| compound | space group | case | theory | remark | highest optical phonon frequency at Γ [1/cm] | experimental value |
|---|---|---|---|---|---|---|
| InAl₃As₂Sb₂ | R3m | at 1.5 GPa | r2SCAN | without LO-TO splitting | 376 | - |
| LiBa₂AgAs₂ | P-6m2 | - | PET-OMAD-S+D3(BJ) (machine-learned potential) | without LO-TO splitting | 361 | - |
| ZrTiAg | I4mm | uniaxial [100] strain of +2% | HSE06 | without LO-TO splitting | 260 | - |
| Hg₃Cd₃S₅Se | P3m1 | - | PBEsol | without LO-TO splitting | 289 | - |
| Ba₂SiO₄ (barium orthosilicate) | I4/mmm | - | r2SCAN+D3(BJ) | without LO-TO splitting | 698 | Ba2SiO4 (Pnma): highest zone-centre phonon 910 cm⁻¹ (powder, Raman) |
| MgZn₂Te₃ | Pmn2₁ | - | PBEsol | without LO-TO splitting | 271 | - |
| cubic double perovskite strontium aluminum tantalate | - | - | PBEsol | without LO-TO splitting | 858 | - |
| Rb₂CdZnP₂ | P-6m2 | - | PBEsol | without LO-TO splitting | 323 | - |
| Lu2PtAl3 | R-3m | - | BEEF-vdW | without LO-TO splitting | 395 | - |
| CrSi₂ (chromium disilicide) | Fddd | +2% (001) biaxial strain | PBEsol | without LO-TO splitting | 505 | CrSi2 (P6222): highest zone-centre phonon 456 cm⁻¹ (the highest Raman-active mode, at 295 K, by Raman spectroscopy, on a single crystal) |
| InAlS2 | C2/c | - | SG4 | without LO-TO splitting | 493 | - |
| TiVSi | P4/nmm | uniaxial ε_[100] = +2%, ε⊥ = 0 | MACE-MPA-0 (machine-learned potential) | without LO-TO splitting | 360 | - |
| YGaCO | R-3m | - | r2SCAN | without LO-TO splitting | 666 | - |
| In₄GaPAs₄ | Imm2 | - | r2SCAN | without LO-TO splitting | 318 | - |
| TiTaB2 | Amm2 | - | SevenNet-l3i5 (machine-learned potential) | without LO-TO splitting | 598 | - |
| BaFeO3 | Pm-3m | -1.5% biaxial strain in the (001) plane | PET-OMat-S (machine-learned potential) | without LO-TO splitting | 455 | - |
| AuC2N3 | Cmcm | - | PET-OMAD-S+D3(BJ) (machine-learned potential) | without LO-TO splitting | 2442 | - |
| baddeleyite-type NbNO | P21/c | +1.5% biaxial strain in the (010) plane | r2SCAN+D3(BJ) | without LO-TO splitting | 810 | - |
| NbRu₃Si₄ | R3 | - | PBEsol | without LO-TO splitting | 438 | - |
| RbNbO₃ (rubidium niobate) | R3m | - | r2SCAN | without LO-TO splitting | 609 | - |
| BeCu₂BrCl₃ | Cm | - | PBEsol | without LO-TO splitting | 538 | - |
| Ag₂GaAlSe₄ | I-42m | - | PET-OMAD-S+D3(BJ) (machine-learned potential) | without LO-TO splitting | 369 | - |
| InScCu₂O₂Te₂ | P4mm | at 15 GPa | r2SCAN | without LO-TO splitting | 573 | - |
| Rh₃PtAl₄ | Pmmm | - | MACE-MPA-0 (machine-learned potential) | without LO-TO splitting | 311 | - |